formula, space group, case, method, remark, result, lab value
hexagonal Co-Cu-Al compound CoCuAl2, P-6m2, -, DFT (PBE), -, density of states within about 0.2 eV of the Fermi energy 0.479 states/eV per atom; spin polarization around the Fermi energy -8.17 %; largest local spin magnetic moment μ_spin 0.776 Bohr magnetons; unscreened plasma energy averaged over polarisation directions 5.314 eV; Drude plasma frequency for light polarized in the basal plane 4.420 eV; c-axis unscreened plasma energy 6.755 eV, -
zinc-blende CuCl, F-43m, -, SevenNet-0 (machine-learned potential), -, G_VRH 12.04 GPa; Young's modulus (Voigt–Reuss–Hill average) 33.90 GPa; C11 69.98 GPa; C12 56.55 GPa; C44 17.80 GPa; Poisson's ratio (Voigt–Reuss–Hill average) 0.407, "shear modulus = 8.78 GPa (zincblende, Hill average from single-crystal stiffnesses, ultrasonic pulse), Young's modulus = 24.8 GPa, C11 = 47 GPa (sphalerite, 300 K), C12 = 36.3 GPa (single crystal, 300 K), C44 = 14.5 GPa (cubic), Poisson's ratio = 0.396 (zincblende, Hill average from single-crystal stiffnesses, ultrasonic pulse)"
bct tin, I4/mmm, -, DFT-LDA, -, density of states within about 0.2 eV of the Fermi energy 0.530 states/eV per atom; mean Fermi speed 15.33 10⁵ m/s, -
In3Ga2P3As2, Imm2, "+1% biaxial strain in the (001) plane, other dimensions held", DFT (PBEsol), -, average nearest-neighbor distance 2.492 Å; shortest In–X distance (X in the first shell) 2.551 Å; distance from indium to the furthest atom in its first coordination sphere 2.617 Å, -
trigonal PtSeTe, P3m1, "ordered, space group P3m1, 100% unlike pairs", r2SCAN+D3(BJ), -, calculated band-gap energy 0.00 eV, -
orthorhombic Pd-Al compound PdAl4, Ccce, -, PET-OMat-S (machine-learned potential), without LO-TO splitting, maximum zone-center phonon frequency (no LO-TO splitting) 334 1/cm, -
RuO4, P-43n, -, r2SCAN+rVV10, -, cell volume per atom 14.1 Å^3/atom, -
beta-gallium(II) selenide, P6_3/mmc, -, r2SCAN+D3(BJ), -, total energy with respect to the P-6m2 structure 0.05 meV/atom, -
B1 silicon carbide, -, +3% (001) biaxial strain, PET-OMat-S (machine-learned potential), without LO-TO splitting, maximum zone-center phonon frequency (no LO-TO splitting) 542 1/cm, "unstrained SiC (3C (zinc blende), F-43m): highest zone-centre phonon = 797.5 cm⁻¹ (292 K, FTIR reflectance)"
tetragonal magnesium cadmium lead oxide (Mg2CdPbO4), P4mm, -, rev-vdW-DF2, -, ΔHf -1.71 eV atom⁻¹, -
tetragonal Pb3In2O5F2, I4/mmm, -, r2SCAN meta-GGA, -, ΔHf -1.70 eV atom⁻¹, -
orthorhombic lutetium scandium nitride (Lu2Sc3N5), Immm, -, PET-OMAD-S (machine-learned potential), -, lowest zone-centre optic mode frequency (negative when imaginary) 118.9 1/cm, -
hexagonal magnesium cobalt germanide (MgCo6Ge6), P6/mmm, +3% (0001) biaxial strain, DFT (PBE), -, calculated band-gap energy 0.00 eV, -
AgI, Fm-3m, +0.8% biaxial strain in the (001) plane, HSE06@PBE, -, calculated band-gap energy 1.44 eV, unstrained AgI (P63mc): band gap = 2.8 eV
trigonal copper indium gallium oxide (Cu2InGaO4), P-3m1, -, DFT-LDA, -, calculated band-gap energy 0.40 eV, -
trigonal potassium tantalum niobium oxide (K3Ta2NbO9), P-3m1, -, DFT (PBE), -, lattice parameter a 5.696 Å; unit cell dimension c 6.976 Å; density 6.066 g/cc; average nearest-neighbor distance 2.180 Å, -